TiMo2Si2C5 in R3m, +2% biaxial strain in the (0001) plane by r²SCAN+SOC → average volume per atom 12.1 Å³ per atom
Zr3C2 in R-3c by GGA-PBEsol → average volume per atom 15.1 Å³ per atom
YPd2Al in P63/mmc, at 9 GPa by CHGNet 0.3.0 (machine-learned potential) → average volume per atom 17.6 Å³ per atom
LaCu2Zn2 in I4/mmm, +3% (110) biaxial strain by r²SCAN+D3(BJ) → average volume per atom 17.9 Å³ per atom
AlGa in P-6m2 by GGA-PBEsol → average volume per atom 16.9 Å³ per atom
TaB in Cmcm, +0.75% uniaxial strain along [001] by r²SCAN → average volume per atom 11.3 Å³ per atom; vs measured: unstrained TaB (Cmcm): volume 11.21 Å³/atom (diffraction)
Ga2Se2S in Cm by HSE → average volume per atom 26.9 Å³ per atom
SrMgSn3 in I-4m2 by GGA-PBEsol → average volume per atom 28.9 Å³ per atom
IrNi in R-3m by SCAN → average volume per atom 12.1 Å³ per atom
MgSnP2 in I-42d, +2.4% uniaxial strain along [110] by GGA-PBEsol → average volume per atom 25.0 Å³ per atom
Sr2CN2F2 in P-3m1, +1% [1-100] uniaxial strain by WC → average volume per atom 16.6 Å³ per atom
Ba3Br5Cl in Amm2 by r²SCAN → average volume per atom 33.7 Å³ per atom
MgZnSe2 in P3m1 by LAK → average volume per atom 25.2 Å³ per atom
Li2ScTlS2Se2 in P1 by HSE → average volume per atom 25.0 Å³ per atom
InAl3N4 in Pm, -1% (010) biaxial strain by GGA-PBEsol → average volume per atom 11.5 Å³ per atom
MgZn3S2Se2 in R3m, -1% [0001] uniaxial strain by r²SCAN+D3(BJ) → average volume per atom 21.5 Å³ per atom
Y2In2AlN5 in R-3m by GGA-PBEsol → average volume per atom 12.4 Å³ per atom
iridium (Ir) by r²SCAN+D3(BJ) → average volume per atom 14.1 Å³ per atom; vs measured: volume 14.15 Å³/atom (diffraction)
hexagonal Sc3In in P63/mmc by HSE → average volume per atom 23.5 Å³ per atom; vs measured: volume 23.13 Å³/atom (diffraction)
Pt3Au5 in R-3m by EAM (force field) → average volume per atom 16.2 Å³ per atom
Pt2CuAg5 in I4/mmm by r²SCAN → average volume per atom 16.0 Å³ per atom
NbWRu6Si4 in I4/mmm, -0.5% [001] uniaxial strain by mBEEF → average volume per atom 12.9 Å³ per atom
SrPdAl3 in I4mm by r²SCAN+rVV10 → average volume per atom 20.7 Å³ per atom
LaH2Br in R-3m by HSE06+D3 → average volume per atom 18.7 Å³ per atom